Within r2SCAN+U, Au$_2$ZrTiO$_5$ (No. 2) is found to have a computed minimum direct energy gap of 0.47 eV.
Within r2SCAN+rVV10, Cu$_2$NiWS$_5$ (No. 143) is found to have a computed VBM–CBM gap of 0.00 eV.
Within r²SCAN, CaRuSiSe5 (Pca21) is found to have a cell volume per atom of 23.7 Å³/atom.
Zr$_2$VO$_5$ (No. 9) was studied in r2SCAN+U, where its computed VBM–CBM gap equals 1.68 eV.
Mg3In2Te6 (C2) was studied in r2SCAN+rVV10, where its calculated density equals 4.66 g/cm^3, its energy relative to competing phases equals 17 meV per atom and its cohesion energy equals 3.09 eV atom⁻¹.
Within r²SCAN, Ta2Ru3 (I4/mmm) is found to have a calculated density of 14.15 g/cm^3, an energy relative to competing phases of 122 meV per atom, a cohesion energy of 7.26 eV atom⁻¹ and a density of states at the Fermi level of 0.51 per eV per atom.
Within r2SCAN+DMFT at 600 K with a fixed double counting, paramagnetic, Mn5NiSi6 (P3) (double counting: fixed, bands: r2scan, kelvin: 600) is found to have a DMFT gap in the paramagnetic phase of 0.0 eV, a largest dynamically screened local magnetic moment along a single axis in the paramagnetic phase (DMFT) of 0.95 μB and a largest unscreened (instantaneous) local moment along one axis within DMFT of 2.01 μB.
Tl$_2$PbIn$_2$Te$_3$ (No. 108) was studied in r2SCAN+rVV10, where its ΔE$_f$ equals -0.34 eV atom⁻¹.
Within r²SCAN, Ti3MoN5 (P21/m) is found to have a magnetization M of 0.00 Bohr magnetons per atom.
Within r²SCAN, OsNbO$_4$ (No. 30) is found to have a ΔE$_f$ of -2.01 eV atom⁻¹.
Cu$_3$MoO$_3$ (No. 139) was studied in r²SCAN, where its cell volume per atom equals 12.9 Å³/atom.
NbV$_2$C (No. 63) was studied in r²SCAN, where its magnetization M equals 0.00 Bohr magnetons per atom.
Mg$_2$Ta$_7$V$_2$Be$_{32}$C$_{26}$ (No. 160) was studied in r²SCAN, where its calculated density equals 5.96 g/cm^3, its energy relative to competing phases equals 41 meV per atom, its cohesion energy equals 5.96 eV atom⁻¹ and its density of states at the Fermi level equals 0.07 per eV per atom.
RhSiSb (P21) was studied in r2SCAN+rVV10, where its ΔE$_f$ equals -0.46 eV atom⁻¹.
2H-WTe$_2$ was studied in HSE06, where its computed minimum direct energy gap equals 1.36 eV and its computed fundamental gap including spin–orbit effects equals 0.97 eV. Experimentally, WTe2 (1T', 6-layer polytype) has a band gap of 0.06 eV (quantum spin Hall monolayer on bilayer graphene/6H-SiC, scanning tunneling spectroscopy).
Within r2SCAN+U, NiMo$_2$O$_6$ (No. 136) is found to have a calculated density of 5.83 g/cm^3 and an energy relative to competing phases of 21 meV per atom.
Within vdW-DF3-opt2, KSbSeS (P21/m) is found to have a calculated density of 3.91 g/cm^3 and an energy relative to competing phases of 30 meV per atom.
Within r²SCAN, KAuO2 (Cmcm) is found to have a B$_0$ of 36 GPa.
Within r²SCAN, Tm$_2$S$_3$ (No. 62) is found to have a calculated density of 7.00 g/cm^3 and an energy relative to competing phases of 29 meV per atom. When it is measured, the density is 6.83 g/cm³ (III, Sb2S3 type, single crystal, directly measured density).
Within r²SCAN, ScCoPdIn (No. 129) is found to have a B$_0$ of 120 GPa.
Cr (Im-3m) was studied in r²SCAN, where its cell volume per atom equals 13.0 Å³/atom. In the lab, Cr (Im-3m) shows a volume of 11.99 Å³/atom (diffraction).
Within r2SCAN+rVV10, Cu$_2$PF (No. 1) is found to have a cell volume per atom of 13.5 Å³/atom.
LiCuNi$_3$O$_8$ (No. 166) was studied in r2SCAN+U, where its elastic shear modulus equals 49 GPa and its elastic modulus equals 122 GPa.
Fe$_3$O$_2$F$_5$ (No. 14) was studied in r2SCAN+U, where its elastic shear modulus equals 38 GPa and its elastic modulus equals 99 GPa.